Simulation summary

Q: What does DFT-r2SCAN give for La$_2$Ge$_3$N$_4$ (P$\bar{4}$2$_1$m)?
A: The heat of formation is -0.77 eV per atom.

Q: What does r²SCAN+rVV10 give for CuAsF$_5$ (P$\bar{1}$)?
A: The maximum local magnetic moment is 0.76 Bohr magnetons, the magnetisation μ$_{0M}$ is 0.00 T and the FM stabilisation energy against the most favourable competing order is -1 meV per magnetic atom.

Q: What does LAK give for RuCrO4 (I41md)?
A: The heat of formation is -1.80 eV per atom.

Q: What does DFT-r2SCAN give for BaCr$_5$Fe$_3$ (P$\bar{3}$m1)?
A: The cell volume per atom is 17.8 Å³ per atom.

Task: estimate the DFT-r2SCAN result for CaVO3F (P21/m).
Answer: calculated minimum vertical gap between the valence and conduction bands 3.14 eV

Task: estimate the DFT-r2SCAN result for Ba2Fe3PdAs4 (Ibam).
Answer: B$_0$ 61 GPa

Task: estimate the DFT-r2SCAN result for GdGaO$_2$ (C2/m).
Answer: cell volume per atom 16.2 Å³ per atom

In experiments on YBO3 (Cmcm), the volume is 10.89 Å³/atom (diffraction).
Q: What does DFT-r2SCAN give for YBO$_3$ (R$\bar{3}$c)?
A: The cell volume per atom is 11.9 Å³ per atom.

Task: estimate the r²SCAN+rVV10 result for Be(NO$_3$)F (P2$_1$2$_1$2$_1$).
Answer: magnetic moment 0.00 μB/atom

When VTe (P63/mmc) is measured, the volume is 20.61 Å³/atom (diffraction).
Task: estimate the r²SCAN+rVV10 result for VTe (R$\bar{3}$m).
Answer: cell volume per atom 23.2 Å³ per atom

Q: What does DFT-r2SCAN give for Ru3O4 (Pmn21)?
A: The magnetic moment is 0.00 μB/atom.

Task: estimate the DFT-r2SCAN result for Cu$_4$ZnO$_3$ (P2$_1$/c).
Answer: calculated minimum vertical gap between the valence and conduction bands 0.07 eV

Q: What does DFT-r2SCAN give for Mn$_2$Fe$_2$Co (R3m)?
A: The heat of formation is 0.03 eV per atom.

Task: estimate the r²SCAN+rVV10 result for a (111) slab of CdSnSb$_2$ (P2$_1$/c) (remark: perhaps lowered by a distortion).
Answer: γ$_{surf}$ 0.36 J m-2

Q: What does DFT-r2SCAN give for VPt$_2$Al$_3$ (P$\bar{3}$m1)?
A: The heat of formation is -0.90 eV per atom.

Q: What does DFT-r2SCAN give for a (100) slab of CoSi (P2$_1$/c) (NSP calculation)?
A: The γ$_{surf}$ is 2.11 J m-2.

Task: estimate the DFT-r2SCAN result for NiNb$_2$N$_4$ (P$\bar{1}$).
Answer: calculated minimum vertical gap between the valence and conduction bands 0.74 eV

Q: What does DFT-r2SCAN give for Sc2BiTe (P63/mmc)?
A: The B$_0$ is 66 GPa.

Q: What does DFT-r2SCAN give for a (001) slab of WFe$_5$B$_2$ (I4/mcm)?
A: The work function φ is 3.87 eV.

Q: What does DFT-HSE06 give for Li$_3$LaAs$_2$ (P$\bar{3}$m1)?
A: The calculated minimum vertical gap between the valence and conduction bands is 1.38 eV and the calculated band-gap energy (incl. SOC) is 0.79 eV.

Q: What does DFT-r2SCAN give for Mg$_2$Zr (I4/mmm)?
A: The maximum local magnetic moment is 0.49 Bohr magnetons, the magnetisation μ$_{0M}$ is 0.00 T, the abs(P(E$_F$)) is 0.00 % and the FM stabilisation energy against the most favourable competing order is -8.2 meV per magnetic atom.

Task: estimate the r²SCAN+rVV10 result for MgSiTeO$_5$ (P2$_1$2$_1$2$_1$).
Answer: cell volume per atom 12.2 Å³ per atom

Q: What does r²SCAN+rVV10 give for Ga$_2$RuO$_3$(O$_2$)$_2$ (C2/m)?
A: The heat of formation is -1.21 eV per atom.

Q: What does DFT-HSE06 give for Cu$_2$IrMoRe$_2$S$_8$ (I$\bar{4}$2m)?
A: The Heyd–Scuseria–Ernzerhof (HSE06) bulk modulus B is 140 GPa, the modulus of rigidity from HSE06 is 63 GPa and the Young's modulus E from the HSE06 hybrid functional is 163 GPa.